First-principles data

r2SCANh gives Nb10O40PdSr8Tl4U (space group P4/m, tetragonal) a ΔHf of -2.83 eV atom⁻¹.

r2SCAN+rVV10 gives Ag2F18Hg2Ti (space group P-3, trigonal) a ΔHf of -1.66 eV atom⁻¹.

r2SCAN predicts that CuGd15O40Si8 (space group P1, triclinic) has a ΔHf of -3.42 eV atom⁻¹.

r2SCAN+U gives AsCs7Fe8Ge15O48 (space group P1, triclinic) a ΔHf of -1.87 eV atom⁻¹.

r2SCAN gives ZnHf2O5 (space group Cmcm) a ΔHf of -3.18 eV atom⁻¹.

r2SCAN gives KAs (space group P212121) a ΔHf of -0.59 eV atom⁻¹. In experiments on it, the formation enthalpy is -0.5332 eV/atom (298 K).

r2SCAN+U gives CuO2Y (space group P2_1/m, monoclinic) a ΔHf of -2.62 eV atom⁻¹.

r2SCAN+U+rVV10 predicts that Co9Ti3Si16B2O50 (space group Cm) has a ΔHf of -2.57 eV atom⁻¹.

r2SCAN predicts that RbCa3Ge4 (space group Pmmn) has a ΔHf of -0.60 eV atom⁻¹.

r2SCAN+rVV10 gives Ge2Pd6Te (space group P-62m, hexagonal) a ΔHf of -0.38 eV atom⁻¹.

r2SCAN gives Cu4Li3Te4 (space group P4mm, tetragonal) a ΔHf of -0.51 eV atom⁻¹.

PBEsol gives Mn2ScW (space group Fm-3m, cubic) a ΔHf of 0.03 eV atom⁻¹.

PBEsol predicts that VRe3C2 (space group P63/mmc) has a ΔHf of -0.19 eV atom⁻¹.

HSEsol predicts that Mg31S8SnTe24 (space group Cmm2, orthorhombic) has a ΔHf of -1.08 eV atom⁻¹.

r2SCAN predicts that Ga3LiNi8O16 (space group C2, monoclinic) has a ΔHf of -1.43 eV atom⁻¹.

r2SCAN+rVV10 gives Mg6ZnAlSbTe7 (space group Pma2) a ΔHf of -0.84 eV atom⁻¹.

r2SCAN predicts that N6Ta2Zr3 (space group R-3m, rhombohedral) has a ΔHf of -1.37 eV atom⁻¹.

r2SCAN gives CoS14Ti3V4 (space group P3, trigonal) a ΔHf of -1.21 eV atom⁻¹.

r2SCAN gives N2PoZr2 (space group C2/c, monoclinic) a ΔHf of -1.54 eV atom⁻¹.

r2SCAN+rVV10 predicts that Ge2In2SeTe (space group R3m, rhombohedral) has a ΔHf of -0.33 eV atom⁻¹.

r2SCAN predicts that L12 NbRh3 (no spin) has a ΔHf of -0.57 eV atom⁻¹.

PBEsol predicts that CuLiO (space group I4/mmm, tetragonal) has a ΔHf of -1.20 eV atom⁻¹. In experiments on it, the formation enthalpy is -391.1 kJ/mol (powder, 298 K, HCl solution calorimetry at room temperature).

r2SCAN predicts that ClLa4PS10Sc4 (space group P1, triclinic) has a ΔHf of -2.31 eV atom⁻¹.

r2SCANh predicts that Be49C17N10 (space group F-43m, cubic) has a ΔHf of -0.57 eV atom⁻¹.